compound & symmetry & case & theory & remark & result & measured \\
\hline
Zn$_6$SSe$_5$ & Pmm2 & neutral O interstitial, supercell of 24 atoms & HSE06 & - & calculated widest gap near the Fermi level 2.381 eV; calculated gap between filled and empty levels 2.381 eV & - \\
ZnAl$_2$Se$_4$ & I$\bar{4}$2m & Sn dopant on an Al site, 1/10 substitution & DD-PBE0 & - & calculated widest gap near the Fermi level 1.270 eV; calculated gap between filled and empty levels 0.794 eV; net spin moment of the cell 1 μB; largest spin moment on one atom 0.177 μB & undoped ZnAl2Se4 (I-4): band gap 3.52 eV (13 K, optical energy gap) \\
ZnIn$_2$GeO$_6$ & R3 & - & HSE06 & - & calculated widest gap near the Fermi level 3.236 eV; calculated gap between filled and empty levels 3.236 eV & - \\
Cd$_5$S$_3$Te$_2$ & Cm & neutral S vacancy (site 2 of 3), supercell of 30 atoms & HSE06 & - & calculated widest gap near the Fermi level 1.776 eV; calculated gap between filled and empty levels 1.776 eV & CdS0.6Te0.4 (alloy): optical gap 1.54 eV (film, direct allowed transition, Tauc plot) \\
InAl$_4$P$_5$ & I$\bar{4}$ & - & PBE0 & - & calculated widest gap near the Fermi level 3.026 eV; calculated gap between filled and empty levels 3.026 eV & - \\
Cd$_8$SSe$_7$ & P3m1 & Zn dopant on a Cd site (site 7 of 8), 1/24 substitution & DD-RSH-CAM+SOC & - & calculated widest gap near the Fermi level 1.859 eV; calculated gap between filled and empty levels 1.859 eV & - \\
Sb2Se2Te & R-3m & As substituting for Se, 1 in 14 & HSE06+D3(BJ) & doubtful: the k-mesh, or the interpolation on it, may be too coarse & calculated widest gap near the Fermi level 0.578 eV & - \\
TlSe-type KInS$_2$ & I4/mcm & - & HSE06 & - & calculated widest gap near the Fermi level 3.259 eV; calculated gap between filled and empty levels 3.259 eV & - \\